Simulation summary

| crystal | symmetry | case | functional | result | measured |
|---|---|---|---|---|---|
| La$_2$Pd$_4$Sb$_2$AsP | P$\bar{4}$m2 | 1/1 SL | PET-OMat-S (machine-learned potential) | Hill-averaged shear modulus G$_H$ 26.95 GPa; Young's modulus (Voigt–Reuss–Hill average) 74.21 GPa; maximum zone-centre phonon frequency ω$_{max}$ of the modelled cell 244.9 cm-1; ν$_H$ 0.377; polycrystalline longitudinal sound velocity 4.063 km s⁻¹; polycrystalline transverse sound velocity 1.807 km s⁻¹ | - |
| HfZrInN | P2/c | 2/2 SL | MACE-MPA-0 (machine-learned potential) | Hill-averaged shear modulus G$_H$ 63.76 GPa; Young's modulus (Voigt–Reuss–Hill average) 165.4 GPa; ν$_H$ 0.297; polycrystalline longitudinal sound velocity 4.792 km s⁻¹; polycrystalline transverse sound velocity 2.575 km s⁻¹; elastic Debye temperature θ$_D$ 331.6 K | - |
| TaTiW$_2$ | Pmma | 2/2 SL | EAM (force field) | Hill-averaged shear modulus G$_H$ 100.7 GPa; Young's modulus (Voigt–Reuss–Hill average) 263.8 GPa; ν$_H$ 0.310; polycrystalline longitudinal sound velocity 4.963 km s⁻¹; polycrystalline transverse sound velocity 2.606 km s⁻¹; elastic Debye temperature θ$_D$ 339.5 K | - |
| BeGa$_2$Te$_4$ | I$\bar{4}$ | - | PET-OMat-S+D3(BJ) (machine-learned potential) | Hill-averaged shear modulus G$_H$ 26.30 GPa; Young's modulus (Voigt–Reuss–Hill average) 64.43 GPa; second-order elastic constant C$_{11}$ 63.00 GPa; second-order elastic constant C$_{12}$ 30.07 GPa; second-order elastic constant C$_{13}$ 26.88 GPa; second-order elastic constant C$_{33}$ 58.38 GPa | - |
| Ti2Fe2Ir2AlGa | P-4m2 | 1 + 1 superlattice | PET-OMat-S (machine-learned potential) | Hill-averaged shear modulus G$_H$ 107.7 GPa; Young's modulus (Voigt–Reuss–Hill average) 274.0 GPa; ν$_H$ 0.272; polycrystalline longitudinal sound velocity 5.685 km s⁻¹; polycrystalline transverse sound velocity 3.183 km s⁻¹; elastic Debye temperature θ$_D$ 443.6 K | - |
| BaSrCaSnO | Pmm2 | 2/2 SL | MACE-MPA-0+D3(BJ) (machine-learned potential) | Hill-averaged shear modulus G$_H$ 33.64 GPa; Young's modulus (Voigt–Reuss–Hill average) 82.07 GPa; ν$_H$ 0.220; polycrystalline longitudinal sound velocity 4.382 km s⁻¹; polycrystalline transverse sound velocity 2.626 km s⁻¹; elastic Debye temperature θ$_D$ 287.6 K | - |
| RuBC | P21/m | 2 + 2 superlattice | MACE-MPA-0 (machine-learned potential) | Hill-averaged shear modulus G$_H$ 104.7 GPa; Young's modulus (Voigt–Reuss–Hill average) 270.7 GPa; ν$_H$ 0.293; polycrystalline longitudinal sound velocity 6.740 km s⁻¹; polycrystalline transverse sound velocity 3.645 km s⁻¹; elastic Debye temperature θ$_D$ 588.7 K | - |
| SrPd$_2$Ga | Pmmn | - | MACE-MPA-0 (machine-learned potential) | Hill-averaged shear modulus G$_H$ 18.20 GPa; Young's modulus (Voigt–Reuss–Hill average) 47.89 GPa; ν$_H$ 0.316; polycrystalline longitudinal sound velocity 3.152 km s⁻¹; polycrystalline transverse sound velocity 1.635 km s⁻¹; elastic Debye temperature θ$_D$ 192.8 K | - |
| Cd$_4$MgHgSe$_4$Te$_2$ | Pmm2 | 1/1 SL | PET-MAD-S 1.6 (machine-learned potential) | Hill-averaged shear modulus G$_H$ 15.24 GPa; Young's modulus (Voigt–Reuss–Hill average) 40.93 GPa; ν$_H$ 0.343; polycrystalline longitudinal sound velocity 3.368 km s⁻¹; polycrystalline transverse sound velocity 1.646 km s⁻¹; elastic Debye temperature θ$_D$ 175.9 K | - |
| hcp Au | P63/mmc | - | EAM (force field) | Hill-averaged shear modulus G$_H$ 28.44 GPa; Young's modulus (Voigt–Reuss–Hill average) 80.70 GPa; second-order elastic constant C$_{11}$ 211.8 GPa; second-order elastic constant C$_{12}$ 155.7 GPa; second-order elastic constant C$_{13}$ 132.5 GPa; second-order elastic constant C$_{33}$ 228.4 GPa | Au (Fm-3m): Young's modulus = 78 GPa (isotropic); Au (fcc, Fm-3m): shear modulus = 27 GPa |
| zinc oxide (ZnO) | - | - | DFT-LDA | Hill-averaged shear modulus G$_H$ 40.27 GPa; Young's modulus (Voigt–Reuss–Hill average) 111.3 GPa; second-order elastic constant C$_{11}$ 214.3 GPa; second-order elastic constant C$_{12}$ 136.3 GPa; second-order elastic constant C$_{13}$ 121.9 GPa; second-order elastic constant C$_{33}$ 233.4 GPa | shear modulus = 45 GPa (wurtzite), Young's modulus = 122 GPa (hexagonal, polycrystal, 293 K), C11 = 209 GPa (zincite, single crystal, 298 K), C12 = 121.1 GPa (single crystal), C13 = 105.1 GPa (zincite, single crystal, 298 K), C33 = 210.9 GPa (single crystal, 300 K) |
| SrPb$_2$ | P$\bar{3}$m1 | - | r2SCAN meta-GGA | Hill-averaged shear modulus G$_H$ 15.74 GPa; Young's modulus (Voigt–Reuss–Hill average) 40.83 GPa; second-order elastic constant C$_{11}$ 64.50 GPa; second-order elastic constant C$_{12}$ 23.61 GPa; second-order elastic constant C$_{13}$ 23.91 GPa; second-order elastic constant C$_{33}$ 39.07 GPa | - |
| Ba$_2$CuAs | Fm$\bar{3}$m | - | SevenNet-0 (machine-learned potential) | Hill-averaged shear modulus G$_H$ 8.75 GPa; Young's modulus (Voigt–Reuss–Hill average) 23.75 GPa; second-order elastic constant C$_{11}$ 41.87 GPa; second-order elastic constant C$_{12}$ 20.61 GPa; second-order elastic constant C$_{44}$ 7.68 GPa; maximum zone-centre phonon frequency ω$_{max}$ of the modelled cell 78.39 cm-1 | - |
| CdHgAs$_2$P$_2$ | C2 | 1/1 SL | PET-OMAD-S (machine-learned potential) | Hill-averaged shear modulus G$_H$ 19.82 GPa; Young's modulus (Voigt–Reuss–Hill average) 51.61 GPa; maximum zone-centre phonon frequency ω$_{max}$ of the modelled cell 358.3 cm-1; ν$_H$ 0.302; polycrystalline longitudinal sound velocity 3.351 km s⁻¹; polycrystalline transverse sound velocity 1.785 km s⁻¹ | - |
| Sc$_4$AuCuAgCd | R$\bar{3}$m | 2/2 SL | SevenNet-0 (machine-learned potential) | Hill-averaged shear modulus G$_H$ 10.94 GPa; Young's modulus (Voigt–Reuss–Hill average) 31.41 GPa; second-order elastic constant C$_{11}$ 100.1 GPa; second-order elastic constant C$_{12}$ 77.44 GPa; second-order elastic constant C$_{13}$ 65.30 GPa; second-order elastic constant C$_{33}$ 108.6 GPa | - |
| NiAs-type barium oxide | - | - | rigid-ion Morse (force field) | Hill-averaged shear modulus G$_H$ 26.77 GPa; Young's modulus (Voigt–Reuss–Hill average) 69.27 GPa; second-order elastic constant C$_{11}$ 78.00 GPa; second-order elastic constant C$_{12}$ 43.94 GPa; second-order elastic constant C$_{13}$ 34.30 GPa; second-order elastic constant C$_{33}$ 129.8 GPa | BaO (cubic, Fm-3m): shear modulus = 36 GPa (single crystal, 298 K, Hill average from single-crystal moduli) |
| CsKBa$_2$Sb$_2$ | P$\bar{6}$m2 | 2/2 SL | PET-OMAD-S+D3(BJ) (machine-learned potential) | Hill-averaged shear modulus G$_H$ 18.02 GPa; Young's modulus (Voigt–Reuss–Hill average) 44.17 GPa; ν$_H$ 0.226; polycrystalline longitudinal sound velocity 3.117 km s⁻¹; polycrystalline transverse sound velocity 1.855 km s⁻¹; elastic Debye temperature θ$_D$ 184.4 K | - |
| CsBiTe$_2$ | R3m | - | PET-OMat-S (machine-learned potential) | Hill-averaged shear modulus G$_H$ 12.05 GPa; Young's modulus (Voigt–Reuss–Hill average) 30.93 GPa; second-order elastic constant C$_{11}$ 38.36 GPa; second-order elastic constant C$_{12}$ 15.20 GPa; second-order elastic constant C$_{13}$ 16.61 GPa; second-order elastic constant C$_{33}$ 41.12 GPa | - |
| NbS2H | R3m | - | SevenNet-0+D3(BJ) (machine-learned potential) | Hill-averaged shear modulus G$_H$ 19.94 GPa; Young's modulus (Voigt–Reuss–Hill average) 55.59 GPa; second-order elastic constant C$_{11}$ 266.8 GPa; second-order elastic constant C$_{12}$ 218.8 GPa; second-order elastic constant C$_{13}$ 14.23 GPa; second-order elastic constant C$_{33}$ 62.24 GPa | - |
| AgCuCdSnSe$_2$S$_2$ | C2 | 1/1 SL | MACE-MPA-0 (machine-learned potential) | Hill-averaged shear modulus G$_H$ 14.70 GPa; Young's modulus (Voigt–Reuss–Hill average) 39.98 GPa; maximum zone-centre phonon frequency ω$_{max}$ of the modelled cell 277.8 cm-1; ν$_H$ 0.360; polycrystalline longitudinal sound velocity 3.618 km s⁻¹; polycrystalline transverse sound velocity 1.691 km s⁻¹ | - |
| TiPt4 | R-3m | - | EAM (force field) | Hill-averaged shear modulus G$_H$ 48.83 GPa; Young's modulus (Voigt–Reuss–Hill average) 136.4 GPa; second-order elastic constant C$_{11}$ 301.9 GPa; second-order elastic constant C$_{12}$ 190.6 GPa; second-order elastic constant C$_{13}$ 174.0 GPa; second-order elastic constant C$_{33}$ 295.2 GPa | - |
| Zr$_8$Cu$_2$AsP | P422 | 1/1 SL | PET-OMat-S (machine-learned potential) | Hill-averaged shear modulus G$_H$ 40.67 GPa; Young's modulus (Voigt–Reuss–Hill average) 108.8 GPa; maximum zone-centre phonon frequency ω$_{max}$ of the modelled cell 281.8 cm-1; ν$_H$ 0.337; polycrystalline longitudinal sound velocity 4.892 km s⁻¹; polycrystalline transverse sound velocity 2.424 km s⁻¹ | - |
| ordered Mg$_{0.5}$Zn$_{0.5}$O | P4/mmm | 1/1 SL | DFT (PBEsol) | Hill-averaged shear modulus G$_H$ 95.88 GPa; Young's modulus (Voigt–Reuss–Hill average) 242.8 GPa; ν$_H$ 0.266; polycrystalline longitudinal sound velocity 7.544 km s⁻¹; polycrystalline transverse sound velocity 4.257 km s⁻¹; elastic Debye temperature θ$_D$ 664.6 K | - |
| Co$_2$Cu$_3$Pd$_3$ | Pmmm | 1/1 SL | MACE-MPA-0 (machine-learned potential) | Hill-averaged shear modulus G$_H$ 57.90 GPa; Young's modulus (Voigt–Reuss–Hill average) 153.9 GPa; ν$_H$ 0.329; polycrystalline longitudinal sound velocity 4.806 km s⁻¹; polycrystalline transverse sound velocity 2.426 km s⁻¹; elastic Debye temperature θ$_D$ 342.2 K | - |
| V$_2$Ni$_3$Pd$_3$ | Pmmn | 2/2 SL | PET-OMat-S (machine-learned potential) | Hill-averaged shear modulus G$_H$ 80.23 GPa; Young's modulus (Voigt–Reuss–Hill average) 210.8 GPa; ν$_H$ 0.314; polycrystalline longitudinal sound velocity 5.562 km s⁻¹; polycrystalline transverse sound velocity 2.898 km s⁻¹; elastic Debye temperature θ$_D$ 410.8 K | - |
| Nb$_2$W$_2$C$_3$ | C2/m | - | PET-MAD-S 1.6 (machine-learned potential) | Hill-averaged shear modulus G$_H$ 124.0 GPa; Young's modulus (Voigt–Reuss–Hill average) 324.6 GPa; maximum zone-centre phonon frequency ω$_{max}$ of the modelled cell 697.7 cm-1; ν$_H$ 0.309; polycrystalline longitudinal sound velocity 6.155 km s⁻¹; polycrystalline transverse sound velocity 3.237 km s⁻¹ | - |
| LaYAs$_2$Te$_2$ | Pmc2$_1$ | 1/1 SL | PET-MAD-S 1.6 (machine-learned potential) | Hill-averaged shear modulus G$_H$ 31.88 GPa; Young's modulus (Voigt–Reuss–Hill average) 80.27 GPa; maximum zone-centre phonon frequency ω$_{max}$ of the modelled cell 200.2 cm-1; ν$_H$ 0.259; polycrystalline longitudinal sound velocity 3.931 km s⁻¹; polycrystalline transverse sound velocity 2.242 km s⁻¹ | - |
| Cs$_2$AuCuTe$_2$ | C2/m | - | PET-OMat-S+D3(BJ) (machine-learned potential) | Hill-averaged shear modulus G$_H$ 4.00 GPa; Young's modulus (Voigt–Reuss–Hill average) 10.71 GPa; maximum zone-centre phonon frequency ω$_{max}$ of the modelled cell 260.2 cm-1; ν$_H$ 0.339; polycrystalline longitudinal sound velocity 1.778 km s⁻¹; polycrystalline transverse sound velocity 0.877 km s⁻¹ | - |
| bismuth oxide (Bi$_2$O$_3$) | P$\bar{3}$m1 | - | SevenNet-0 (machine-learned potential) | Hill-averaged shear modulus G$_H$ 23.10 GPa; Young's modulus (Voigt–Reuss–Hill average) 64.79 GPa; second-order elastic constant C$_{11}$ 156.4 GPa; second-order elastic constant C$_{12}$ 105.7 GPa; second-order elastic constant C$_{13}$ 86.60 GPa; second-order elastic constant C$_{33}$ 135.6 GPa | Bi2O3 (β (tetragonal)): Young's modulus = 90 GPa (490 nm film on fused quartz, (021) oriented, nanoindentation) |
| NiAs-type aluminum phosphide | - | - | GFN1-xTB (tight binding) | Hill-averaged shear modulus G$_H$ 22.69 GPa; Young's modulus (Voigt–Reuss–Hill average) 62.51 GPa; second-order elastic constant C$_{11}$ 114.0 GPa; second-order elastic constant C$_{12}$ 65.00 GPa; second-order elastic constant C$_{13}$ 66.19 GPa; second-order elastic constant C$_{33}$ 149.3 GPa | - |
| TaAlSi | P2$_1$/m | 4/4 SL | PET-OMat-S (machine-learned potential) | Hill-averaged shear modulus G$_H$ 77.24 GPa; Young's modulus (Voigt–Reuss–Hill average) 196.9 GPa; ν$_H$ 0.275; polycrystalline longitudinal sound velocity 5.463 km s⁻¹; polycrystalline transverse sound velocity 3.044 km s⁻¹; elastic Debye temperature θ$_D$ 403.2 K | - |
| CsBaSb | P4/nmm | - | PET-OMAD-S (machine-learned potential) | Hill-averaged shear modulus G$_H$ 3.71 GPa; Young's modulus (Voigt–Reuss–Hill average) 10.13 GPa; second-order elastic constant C$_{11}$ 21.18 GPa; second-order elastic constant C$_{12}$ 3.36 GPa; second-order elastic constant C$_{13}$ 11.27 GPa; second-order elastic constant C$_{33}$ 21.84 GPa | - |